MgLuAg2 (P4/mmm) was studied in HSE06, where its calculated band gap equals 0.0 eV.
Within r²SCAN+SOC, Au2AsSe (R-3m) (constrained to the Au2SbSe lattice) is found to have a calculated band gap of 0.0 eV.
As measured, unstrained MoP (P-6m2) has a band gap of 0 eV (a metal, no gap). Within r²SCAN+D3(BJ), hexagonal molybdenum phosphide (+2% biaxial strain in (11-20), no Poisson relaxation) is found to have a calculated band gap of 0.0 eV.
Within vdW-DF-cx, CsInBiH (P3m1) ((0001) plane strained biaxially by -1%) (remark: doubtful: the gap is so narrow that the bands may be crossed or inverted) is found to have a calculated band gap of 0.1 eV.